{"compound": "BeCu2GeS4", "space_group": "I-4", "method": "TASK", "directional harmonic mean hole mass ⟨1/m_h*⟩⁻¹ [m0]": 0.681}
{"compound": "YZrSbO₆", "space_group": "P3̄1m, No. 162", "method": "r2SCAN", "relative energy E_rel (reference: P312 ordering) [meV atom⁻¹]": 17.83}
{"compound": "MgHg₂Se₃", "space_group": "Cc, No. 9", "method": "revTPSS", "directional harmonic mean hole mass ⟨1/m_h*⟩⁻¹ [m0]": 0.140}
{"compound": "NbNi₂", "space_group": "I4/mmm, No. 139", "method": "HSE06", "density of states within about 0.2 eV of the Fermi energy [states/eV per atom]": 0.347, "mean Fermi speed [10⁵ m/s]": 5.317, "G_Hill [GPa]": 84.36, "isotropic Young's modulus in the Voigt–Reuss–Hill (VRH) scheme [GPa]": 224.5, "C11 [GPa]": 298.4, "C12 [GPa]": 211.3}
{"compound": "RbNaCdTe2", "space_group": "P2/c", "method": "DD-RSH-CAM", "calculated VBM–CBM gap [eV]": 2.68}
{"compound": "RuAl₅Cu₂", "space_group": "P6̄m2, No. 187", "method": "r2SCAN", "remark": "doubtful: it includes the strain energy of another functional's geometry", "heat of formation [eV/atom]": 0.10}
{"compound": "Fe₂Co₅Ni", "space_group": "I4/mmm, No. 139", "method": "PET-OMat-S (machine-learned potential)", "remark": "without LO-TO splitting", "top zone-centre optical mode [cm-1]": 289}
{"compound": "Y₃BiO₇", "space_group": "Cmcm, No. 63", "method": "SevenNet-0 (machine-learned potential)", "heat of formation [eV/atom]": -2.74}
{"compound": "CoMn₂VO₆", "space_group": "R3, No. 146", "method": "optB86b-vdW", "remark": "doubtful", "density of states within about 0.2 eV of the Fermi energy [states/eV per atom]": 0.432, "maximum local spin moment [μB]": 3.569}
{"compound": "TlI-type stannous sulfide", "system": "biaxially strained by +1% in the (010) plane", "measured": "unstrained SnS (orthorhombic, Pnma): electron mass 0.45 m_e (density-of-states)", "method": "HSE06", "effective mass of electrons [m0]": 0.23}
{"compound": "TiTaCo2Al4", "space_group": "Pmm2", "system": "+1.5% biaxial strain in the (010) plane, other dimensions held", "method": "PBEsol", "density of states within about 0.2 eV of the Fermi energy [states/eV per atom]": 0.468, "strain energy E_s [meV atom⁻¹]": 6.608, "mean in-plane stress σ_∥ (positive = tensile) [GPa]": 5.021}
{"compound": "TiGaBr₆", "space_group": "R3̄, No. 148", "method": "HSE06", "density of states within about 0.2 eV of the Fermi energy [states/eV per atom]": 0.229}
{"compound": "Sr2CaPBi", "space_group": "P4/mmm", "method": "SOGGA", "G_Hill [GPa]": 25.14, "isotropic Young's modulus in the Voigt–Reuss–Hill (VRH) scheme [GPa]": 61.03, "C11 [GPa]": 92.86, "C12 [GPa]": 4.63, "C13 [GPa]": 7.12, "C33 [GPa]": 96.19}
{"compound": "Ti6Ge2Pt", "space_group": "P-62m", "method": "WC", "heat of formation [eV/atom]": -0.65}
{"compound": "2H-zinc monoselenide", "system": "under uniaxial strain of +3% in the [112̄0] direction", "measured": "unstrained ZnSe (P63mc): volume 22.39 Å³/atom (diffraction)", "method": "PBEsol", "cell volume per atom [Å^3/atom]": 22.6}
{"compound": "NbCo₄Pt", "space_group": "F4̄3m, No. 216", "method": "r2SCAN", "remark": "doubtful", "bulk modulus B_0 [GPa]": 224}
{"compound": "SrCrF₄", "space_group": "I4/mcm, No. 140", "system": "↑↓↑↓ spin stacking of (101) planes", "method": "PBEsol+SOC", "remark": "doubtful: it includes the strain energy of another functional's geometry", "energy difference ΔE relative to the ferromagnetically initialised solution [meV per Cr atom]": -3.58}
{"compound": "FeRh₂S₄", "space_group": "P1̄, No. 2", "method": "PBEsol", "distance from sulfur to the furthest atom in its first coordination sphere [Å]": 2.484}
{"compound": "CsMg₂Cu₂As₃", "space_group": "Pmmm, No. 47", "system": "at 0.5 gigapascals", "method": "r2SCAN", "unit-cell parameter a [Å]": 3.934, "cell length b [Å]": 4.341, "c lattice constant [Å]": 10.84, "density [g/cc]": 4.786, "nearest-neighbor distance averaged over all atoms [Å]": 2.678, "shortest bond length from Mg to its first coordination sphere [Å]": 2.552}
{"compound": "Hf₃TiRh₄Ge₄", "space_group": "Pm, No. 6", "method": "PBEsol", "heat of formation [eV/atom]": -0.90}
{"compound": "NiAgCu2", "space_group": "P2/m", "system": "+1% biaxial strain in the (100) plane", "method": "PBEsol", "density of states within about 0.2 eV of the Fermi energy [states/eV per atom]": 0.506, "mean Fermi speed [10⁵ m/s]": 5.133, "strain energy E_s [meV atom⁻¹]": 2.001, "mean in-plane stress σ_∥ (positive = tensile) [GPa]": 2.754}
{"compound": "UPd₂Si₂", "space_group": "I4/mmm, No. 139", "system": "biaxially strained by +3.6% in the (001) plane", "measured": "unstrained UPd2Si2 (ThCr2Si2 type, I4/mmm): a = 4.121 Å", "method": "PBEsol", "unit-cell parameter a [Å]": 4.144, "c lattice constant [Å]": 9.857, "density [g/cc]": 9.950, "nearest-neighbor distance averaged over all atoms [Å]": 2.530, "shortest bond length from Si to its first coordination sphere [Å]": 2.297, "distance from silicon to the furthest atom in its first coordination sphere [Å]": 2.454}
{"compound": "TaRu₂", "space_group": "P6₄22, No. 181", "method": "r2SCAN", "cell volume per atom [Å^3/atom]": 15.3}
{"compound": "Nb₃Fe₂Ni", "space_group": "I4/mmm, No. 139", "method": "PBEsol+DMFT", "largest long-lived d-shell local moment in the paramagnetic state [μB]": 0.957, "largest instantaneous d-shell magnetic moment [μB]": 1.913, "effective mass enhancement": 1.986}
{"compound": "LiAgHgSnS₃Te", "space_group": "Cm, No. 8", "method": "PET-OMat-S (machine-learned potential)", "heat of formation [eV/atom]": -0.41}
{"compound": "WSn₂", "space_group": "Fddd, No. 70", "method": "SevenNet-0 (machine-learned potential)", "cell volume per atom [Å^3/atom]": 21.4}
{"compound": "L12 VIr₃", "method": "WC", "density of states within about 0.2 eV of the Fermi energy [states/eV per atom]": 0.563, "mean Fermi speed [10⁵ m/s]": 4.717}
{"compound": "ordered Sn₀.₄Si₀.₂Ge₀.₄", "space_group": "R3m, No. 160", "system": "biaxially strained by -1.2% in the (0001) plane", "method": "r2SCAN", "cell volume per atom [Å^3/atom]": 26.5}
{"compound": "RhCo₂Ir₂Al₅", "space_group": "P4/mmm, No. 123", "method": "TM", "density of states within about 0.2 eV of the Fermi energy [states/eV per atom]": 0.190, "near-E_F spin polarization [%]": 37.60, "maximum local spin moment [μB]": 0.478}
{"compound": "C₁₆H₁₀HgN₄S₄", "space_group": "C2, No. 5", "system": "biaxially strained by -1.6% in the (001) plane", "method": "HSE06+D3", "calculated lowest direct band-gap energy E_dir [eV]": 3.523}
{"compound": "zircon-type ZrSiO₄", "system": "(110) biaxial strain, ε_∥ = +2%, ε_⊥ = 0", "measured": "unstrained ZrSiO4 (body-centred tetragonal, I41/amd): band gap 6.5 eV (approximate)", "method": "r2SCAN", "calculated VBM–CBM gap [eV]": 4.98}
{"compound": "ZrTi₂MoN₄", "space_group": "R3m, No. 160", "system": "biaxially strained by -1% in the (0001) plane", "method": "PBEsol", "remark": "doubtful: the average over energy may be far from the value at the Fermi level itself, and can even change the other way", "density of states within about 0.2 eV of the Fermi energy [states/eV per atom]": 0.437}